{"compound": "Hf3Ru4Zn", "space_group": "R-3m", "method": "PET-OMat-S (machine-learned potential)", "remark": "without LO-TO splitting", "highest zone-center phonon [cm-1]": 194}
{"compound": "NiSc5Mg4", "space_group": "P4/mmm, no. 123", "method": "MACE-MPA-0 (machine-learned potential)", "remark": "without LO-TO splitting", "highest zone-center phonon [cm-1]": 225}
{"compound": "AlCu3Ni3Rh", "space_group": "R3m, no. 160", "method": "MACE-MPA-0 (machine-learned potential)", "remark": "without LO-TO splitting", "highest zone-center phonon [cm-1]": 312}
{"compound": "rubidium germanium chloride", "space_group": "Amm2, no. 38", "method": "DFT-PBEsol", "remark": "without LO-TO splitting", "highest zone-center phonon [cm-1]": 266}
{"compound": "C7H7NO3S", "space_group": "P-1, no. 2", "method": "r2SCAN+D3(BJ)", "remark": "without LO-TO splitting", "highest zone-center phonon [cm-1]": 3238}
{"compound": "RuNbLiSi", "space_group": "F-43m, no. 216", "method": "DFT (LDA)", "remark": "without LO-TO splitting", "highest zone-center phonon [cm-1]": 475}
{"compound": "Bi2AuAgSr2", "space_group": "P-4m2, no. 115", "method": "DFT-PBEsol", "remark": "without LO-TO splitting", "highest zone-center phonon [cm-1]": 138}
{"compound": "SrRu2O6", "space_group": "P63/mcm", "expt.": "SrRu2O6 (layered hexagonal, Ru honeycomb, P-31m): highest zone-centre phonon 632.5 cm⁻¹ (powder, 300 K, polarized Raman)", "method": "N12", "remark": "without LO-TO splitting", "highest zone-center phonon [cm-1]": 650}
{"compound": "Lu4Te3S4", "space_group": "C2/m, no. 12", "method": "PET-OMat-S (machine-learned potential)", "remark": "without LO-TO splitting", "highest zone-center phonon [cm-1]": 316}
{"compound": "Hf2ScAs", "space_group": "Cmcm, no. 63", "method": "DFT-PBEsol", "remark": "without LO-TO splitting", "highest zone-center phonon [cm-1]": 230}
{"compound": "Sc3Sb2Te", "space_group": "P-3m1, no. 164", "method": "MACE-MPA-0 (machine-learned potential)", "remark": "without LO-TO splitting", "highest zone-center phonon [cm-1]": 208}
{"compound": "AuZrMg", "space_group": "P4/nmm, no. 129", "method": "DFT-HSE06", "remark": "without LO-TO splitting", "highest zone-center phonon [cm-1]": 257}